Computed values

HSE06+D3(BJ) predicts that beta-HgS (F-43m) has a computed lowest direct bandgap of 0.429 eV. When HgS (F-43m) is measured, the optical gap is 0.54 eV (film, absorption edge from transmission and reflection).

hybrid DFT (HSE06) predicts that scandium indium sulfide (ScInS2) (R-3m) has a computed lowest direct bandgap of 2.191 eV, a harmonic mean of the directional hole effective masses of 0.287 m_e, a Hill shear modulus of 28.87 GPa, a VRH Young's modulus of 73.13 GPa, a C11 of 98.24 GPa and a C12 of 26.09 GPa.

optPBE-vdW predicts that ordered Mg0.75Hg0.25O (Imm2) has a computed lowest direct bandgap of 1.113 eV.

HSE06@PBE gives rubidium yttrium sulfide (RbYS2) (R-3m) (at 0.5 GPa) a computed lowest direct bandgap of 4.031 eV.